DFT results

crystal & symmetry & functional & remark & highest optical phonon frequency at Γ [cm^-1] & measured \\
\hline
Ti3Co4Cu & R-3m & PBEsol & without LO-TO splitting & 305 & - \\
RuNi3Cu4 & P-4m2 & PET-OMat-S (machine-learned potential) & without LO-TO splitting & 264 & - \\
MgMoN2 & R-3m & SevenNet-0 (machine-learned potential) & without LO-TO splitting & 629 & - \\
Ba3N & Cmme & HSE06 & without LO-TO splitting & 421 & - \\
Ga2Al5As4Bi3 & R3m & PBEsol & without LO-TO splitting & 352 & - \\
MnCoPt6Ni6 & Cm & MACE-MPA-0 (machine-learned potential) & without LO-TO splitting & 262 & - \\
SrSi2 & P4332 & PET-OMAD-S (machine-learned potential) & without LO-TO splitting & 419 & - \\
Y2Cu2O5 & P42/m & PET-OMat-S (machine-learned potential) & without LO-TO splitting & 585 & - \\
K2VI5Br & I4mm & SevenNet-0 (machine-learned potential) & doubtful: it relaxed to a cell whose proportions differ from the given one's by over 8%; without LO-TO splitting & 225 & - \\
Bi2S3O10 & C2/c & MACE-MPA-0 (machine-learned potential) & without LO-TO splitting & 1038 & - \\
Cs2Sn2STe2 & C2/m & MACE-MPA-0+D3(BJ) (machine-learned potential) & without LO-TO splitting & 232 & - \\
ordered ScAs0.75P0.25 & Pm-3m & PET-OMat-S (machine-learned potential) & without LO-TO splitting & 251 & - \\
C10Cl8 & P21/c & r2SCAN+D3(BJ) & without LO-TO splitting & 1542 & - \\
TaNi4 & I4/m & EAM (force field) & without LO-TO splitting & 286 & - \\
Ca2Ti2SnO8 & C2/m & r2SCAN+D3(BJ)-ATM & without LO-TO splitting & 686 & - \\
Au2InBS4 & I-4 & PET-OMAD-S (machine-learned potential) & without LO-TO splitting & 596 & - \\
GdCu2Ge2 & I4/mmm & PET-OMat-S (machine-learned potential) & without LO-TO splitting & 251 & - \\
ZnIn2S2TeSe & P1 & SevenNet-l3i5 (machine-learned potential) & without LO-TO splitting & 285 & - \\
CrV2CN2 & I4/mmm & PBEsol & not the ground state; without LO-TO splitting & 731 & - \\
ordered Cd0.4Hg0.4Zn0.2Te & I-4m2 & MACE-MPA-0 (machine-learned potential) & without LO-TO splitting & 158 & - \\
Hf4Pt3Pd & Pm & SevenNet-0 (machine-learned potential) & without LO-TO splitting & 143 & - \\
TaSnSe2 & P63/mmc & HISS & without LO-TO splitting & 296 & - \\
Sc6CoSe2 & P-62m & SevenNet-0 (machine-learned potential) & without LO-TO splitting & 223 & - \\
Ca2HfSe4 & P21/m & PET-OMat-S (machine-learned potential) & without LO-TO splitting & 272 & - \\
Sn3Ge7 & I-4m2 & PET-OMat-S (machine-learned potential) & without LO-TO splitting & 257 & - \\
TaRuFeAl & F-43m & PBEsol & without LO-TO splitting & 322 & - \\
ordered Zr1.5Ti0.5CIn & P3m1 & PET-MAD-S 1.6 (machine-learned potential) & without LO-TO splitting & 561 & - \\
Co2AgCu2 & R-3m & SevenNet-0 (machine-learned potential) & without LO-TO splitting & 257 & - \\
ScHfFeGe2 & C2/m & MACE-MPA-0 (machine-learned potential) & without LO-TO splitting & 301 & - \\
ordered Sr0.5Ca0.5PdAl2Si & C2 & PET-OMAD-S (machine-learned potential) & without LO-TO splitting & 401 & - \\
hexagonal LiO & - & PBEsol & without LO-TO splitting & 830 & highest zone-centre phonon 790 cm⁻¹ (powder, Raman) \\
Co5Pt2Ni & R3m & EAM (force field) & without LO-TO splitting & 296 & - \\